Q: What does CAM-B3LYP give for BeHg<sub>2</sub>Se<sub>2</sub>Te in Imm2, No. 44?
A: The volume per atom is 27 Å³/atom.

Task: estimate the GGA-PBEsol result for Hg<sub>5</sub>S<sub>2</sub>Te<sub>3</sub> in R3m, No. 160.
Answer: computed E<sub>gap</sub> 0.0 eV

Q: What does WC give for RbCsMgBrCl<sub>3</sub> in I4mm, No. 107 (+3% biaxial strain in the (001) plane)?
A: The energy relative to the unstrained structure is 7.638 meV/atom and the average in-plane stress (tensile positive) is 1.222 GPa.

Task: estimate the r²SCAN result for MgAg<sub>2</sub>GeSe<sub>4</sub> in I-42m, No. 121 (remark: without LO-TO splitting).
Answer: highest-frequency Γ mode without LO–TO splitting 287 1/cm

Task: estimate the r²SCAN result for KReCl<sub>6</sub> in R-3, No. 148.
Answer: magnetization M 0.2 Bohr magnetons per atom

Task: estimate the SG4 result for Ni<sub>2</sub>Cu<sub>3</sub> in C2/m, No. 12.
Answer: volume per atom 11 Å³/atom

Q: What does PET-OMAD-S (machine-learned potential) give for Pt<sub>2</sub>Cu<sub>5</sub>Ni in I4/mmm, No. 139 (-1% biaxial strain in the (100) plane)?
A: The wavenumber of the lowest-lying optical phonon at the Brillouin zone centre (negative if imaginary) is 63.00 1/cm.

Task: estimate the GGA-PBEsol result for RbSnInBr<sub>4</sub>Cl<sub>2</sub> in C2, No. 5 (-1.6% biaxial strain in the (001) plane).
Answer: energy relative to the unstrained structure 1.324 meV/atom and average in-plane stress (tensile positive) -0.358 GPa

Q: What does r²SCAN give for La<sub>2</sub>Rh in Pnnm, No. 58?
A: The volume per atom is 33 Å³/atom.

Task: estimate the PET-OMAD-S (machine-learned potential) result for Ag<sub>2</sub>CdSiSe<sub>3</sub>Te in Cm, No. 8.
Answer: shear modulus (VRH average) 15.11 GPa, VRH Young's modulus 41.15 GPa, VRH Poisson's ratio 0.362, v<sub>L</sub> (polycrystal) 3.499 km s⁻¹, polycrystalline shear wave velocity 1.628 km s⁻¹ and Debye temperature Θ<sub>D</sub> from the average sound velocity 183.7 K

Task: estimate the HSE result for In<sub>3</sub>Al<sub>2</sub>As<sub>2</sub>Sb<sub>3</sub> in Imm2, No. 44.
Answer: computed min. direct gap 0.762 eV

Q: What does r²SCAN give for C49 hafnium disilicide in Cmcm, No. 63 (at 16 GPa) (remark: without LO-TO splitting)?
A: The highest-frequency Γ mode without LO–TO splitting is 508 1/cm.

Q: What does r²SCAN+D3(BJ)-ATM give for SbAlPAs in R3m?
A: The computed E<sub>gap</sub> is 0.0 eV.

Q: What does GGA-PBEsol give for HfPdAgCd in F-43m, No. 216?
A: The wavenumber of the lowest-lying optical phonon at the Brillouin zone centre (negative if imaginary) is 103.5 1/cm.

In experiments on Lu2O3 (Ia-3), the band gap is 5.79 eV (optical spectra).
Q: What does r²SCAN give for monoclinic lutetia?
A: The computed min. direct gap is 4.575 eV.

Q: What does DFT-LDA give for Sc<sub>3</sub>InAlN<sub>5</sub> in Imm2, No. 44?
A: The computed min. direct gap is 1.039 eV.

Q: What does HSE give for TaCr<sub>7</sub> in I4/mmm, No. 139?
A: The volume per atom is 12 Å³/atom.

Q: What does HSE give for Ca<sub>3</sub>W<sub>2</sub>O<sub>9</sub> in R-3m, No. 166?
A: The computed min. direct gap is 3.886 eV.

Task: estimate the GGA-PBEsol result for FeCo<sub>2</sub>Zn in Fm-3m, No. 225.
Answer: compression modulus 206 GPa

Task: estimate the OFR2 result for Ta<sub>2</sub>WVC<sub>4</sub> in Cmmm, No. 65 (remark: doubtful: it includes the strain energy of another functional's geometry).
Answer: enthalpy of formation -0.4 eV/atom

Q: What does MACE-MPA-0 (machine-learned potential) give for BaLiSn in P63/mmc?
A: The shear modulus (VRH average) is 12.56 GPa, the VRH Young's modulus is 27.61 GPa, the single-crystal elastic constant C11 is 35.91 GPa, the single-crystal elastic constant C12 is 5.96 GPa, the single-crystal elastic constant C13 is 5.65 GPa and the single-crystal elastic constant C33 is 11.48 GPa.

Q: What does SevenNet-l3i5 (machine-learned potential) give for Nb<sub>2</sub>Ta<sub>2</sub>CN<sub>3</sub> in Pm, No. 6?
A: The volume per atom is 11 Å³/atom.

Q: What does MACE-MPA-0 (machine-learned potential) give for CuAlSnSe<sub>4</sub> in I-4, No. 82?
A: The enthalpy of formation is -0.5 eV/atom.

Q: What does r²SCAN+D3(BJ)+SOC give for Sc<sub>3</sub>HfZr<sub>2</sub>P<sub>6</sub> in C2/m, No. 12 (remark: doubtful: it includes the strain energy of another functional's geometry)?
A: The mixing enthalpy with respect to R-3m ScHfP<sub>2</sub> and R-3m ScZrP<sub>2</sub> is -0.19 meV/atom.